DFT results

GGA-PBEsol run on Cs2PdI6 (100) surface in I4/mmm, 8.9 Å thick finished: electron affinity χ = 5.05 eV
GGA-PBE run on MoSe2, sheet, under -1% of biaxial strain in its plane finished: electron affinity χ = 3.72 eV
GGA-PBE run on Ga4N3P in P3m1, neutral gallium monovacancy (site 2 of 4), 32-atom cell, μ_i = μ_i(pure element) finished: E_f = 0.64 eV
r²SCAN run on Ti3Zn3N in Fd-3m (remark: doubtful: it includes the strain energy of another functional's geometry) finished: ΔE_f = -0.81 eV atom⁻¹
LAK run on HfWCN in P3m1, neutral N vacancy, 36-atom cell, from the pure elements (remark: doubtful: it includes the strain energy of another functional's geometry) finished: E_f = 3.78 eV
PBE+D3 run on AlAs (aluminum arsenide) (remark: doubtful: it includes the strain energy of another functional's geometry) finished: ΔE_f = -0.48 eV atom⁻¹; vs experiment: formation enthalpy = -28 kcal/mol
GGA-PBEsol run on Sc7Cl10 (heptascandium decachloride) in C2/m, substitutional oxygen on the chlorine site (site 2 of 5), sublattice concentration 1/20 finished: energy of substitution = -2.43 eV
PBE0@PBE run on rock-salt potassium fluoride (001) surface, 8.1 Å thick finished: computed direct gap E_g,dir = 7.753 eV; vs experiment: bulk KF (rocksalt, Fm-3m): band gap = 10.7 eV
vdW-DF-cx run on orthorhombic tin monosulfide in Pnma, two-dimensional (2D) nanosheet, N = 3 layers finished: ionization energy = 4.41 eV; vs experiment: SnS (Pnma): ionisation energy = 4.71 eV (single crystal, 300 K, XPS)
SevenNet-0 (machine-learned potential) run on InGaO3 in R3c finished: average volume per atom = 11.5 Å3/atom; vs experiment: InGaO3 (P63/mmc): volume = 11.42 Å³/atom (diffraction)
r²SCAN run on Ag2Cr3Se5STe in P31m (remark: doubtful: it includes the strain energy of another functional's geometry) finished: ΔE_f = -0.26 eV atom⁻¹
rev-vdW-DF2 run on GaSe (gallium selenide) in C2/m, two-dimensional (2D) nanosheet, N = 2 layers finished: ionization energy = 5.32 eV; vs experiment: GaSe (P-6m2): ionisation energy = 5.4 eV (ultraviolet photoemission in ultrahigh vacuum)
MS2 run on ordered CsPbBr0.25Cl2.75 in Pm (remark: doubtful: it includes the strain energy of another functional's geometry) finished: ΔE_f = -1.56 eV atom⁻¹
rev-vdW-DF2 run on fluorite-type platinum dialuminide, neutral aluminum monovacancy, 48-atom cell, Al-rich growth conditions (remark: doubtful: it includes the strain energy of another functional's geometry) finished: E_f = 2.38 eV
r²SCAN+rVV10 run on MoGeSi (010) surface in Fdd2, 4.4 Å thick finished: WF = 4.39 eV
GGA-PBE run on GaAlN2 in Cm, Cd substituting for Al (site 2 of 3), 1 in 9 finished: computed largest gap near E_F = 2.346 eV, computed energy gap between occupied and unoccupied states = 0.000 eV
GGA-PBE run on B2 cobalt aluminide in Pm-3m, neutral aluminum antisite on the cobalt site, 32-atom cell, Al-rich growth conditions finished: E_f = 0.64 eV
AM05 run on TiO2 (titanium dioxide) in Pnma, (001) slab, 4.5 Å thick finished: computed energy gap = 2.04 eV; vs experiment: bulk TiO2 (phase not stated): band gap = 3.12 eV (300 K)
LDA run on TlYS2 in R-3m finished: computed energy gap = 1.33 eV
GGA-PBEsol run on ordered KTa0.5Nb0.5O3 in C2, substitutional chlorine on the oxygen site (site 1 of 5), sublattice concentration 1/18 (remark: doubtful: the cells may differ in a second way, such as a distortion that only some of them made, so their differences needn't come from the stated change) finished: energy of substitution = 2.62 eV
GGA-PBE run on rock-salt cadmium oxide finished: cell length a = 4.783 angstrom, D_calc = 7.795 g/cc, average nearest-neighbor distance ⟨d_NN⟩ = 2.391 angstrom, average nearest-neighbor distance around Cd (CN = 6) = 2.391 angstrom; vs experiment: a = 4.694 Å (298 K), density = 8.2 g/cm³ (rock-salt)
GGA-PBE run on Ga3Sn, (010) film, about 8 Å thick (on the ordered crystal's own axes), with Zn for the outermost Sn finished: average nearest-neighbor distance ⟨d_NN⟩ = 2.615 angstrom, thickness between the outermost atoms = 5.366 angstrom, shortest interatomic distance between a substituted site and the remainder of the film = 2.603 angstrom
LDA run on InBi (indium bismuthide) in P63/mmc (remark: doubtful) finished: Fermi-surface average of v_F = 8.133 10⁵ m/s
PBE+D3(BJ) run on ordered W0.75Mo0.25Te1.75Se0.25 in Pm finished: D_calc = 9.288 g/cc, average nearest-neighbor distance ⟨d_NN⟩ = 2.716 angstrom, cell length a = 6.200 angstrom, cell parameter along the b axis = 3.454 angstrom, c-axis lattice parameter = 13.53 angstrom, conventional-cell β = 91.90 degrees
GGA-PBE run on PtSi (platinum silicide), (010) thin film, ca. 7 Å thick, outermost platinum exchanged for titanium finished: WF = 4.00 eV
GGA-PBE run on GeS (germanium monosulfide), two-dimensional (2D) nanosheet finished: electron affinity χ = 3.31 eV
r²SCAN run on TiH (titanium monohydride) in Fm-3m, neutral hydrogen monovacancy, 54-atom supercell finished: density of states within about 0.4 eV of the Fermi energy = 0.762 states/eV per atom
GGA-PBE run on Heusler LiAg2In in Fm-3m, substitutional tin on the lithium site, sublattice concentration 1/8 finished: density of states within about 0.4 eV of the Fermi energy = 0.278 states/eV per atom
GGA-PBE run on Pd (palladium) finished: polycrystalline P-wave velocity = 4.416 km s⁻¹, transverse sound velocity v_t of the polycrystalline aggregate = 1.911 km s⁻¹, θ_D^el = 258.9 K; vs experiment: longitudinal speed of sound = 4.54 km/s (fcc, 293 K), transverse speed of sound = 1900 m/s (fcc), Debye temperature = 273 K (bulk value, not surface)
GGA-PBE run on AuGa (010) surface in Pnma, 3.7 Å thick (remark: doubtful) finished: density of states within about 0.2 eV of the Fermi energy = 0.344 states/eV per atom
r²SCAN run on ordered GaP0.5As0.5 (11-20) surface in R3m, 5.8 Å thick finished: ionization energy = 5.39 eV
GGA-PBE run on tetragonal tungsten disilicide, (001) biaxial strain, ε_∥ = +1% finished: density of states within about 0.4 eV of the Fermi energy = 0.137 states/eV per atom